Simulation summary

Experimentally, CaF2 (Fm-3m) has a volume of 13.59 Å³/atom (diffraction). We ran WC on calcium difluoride in Fm-3m, no. 225 and found that its volume is 13.2 Å³/atom.

When In3Ga3AlBN8 in Cm, no. 8 is calculated with PET-MAD-S 1.6 (machine-learned potential), the volume is 12.1 Å³/atom.

When ZrSnS2Se2 in Pm, no. 6 is calculated with DFT-LDA, the volume is 23.3 Å³/atom.

We ran PBE+D3(BJ) on HfSSe in P63mc and found that its volume is 22.7 Å³/atom.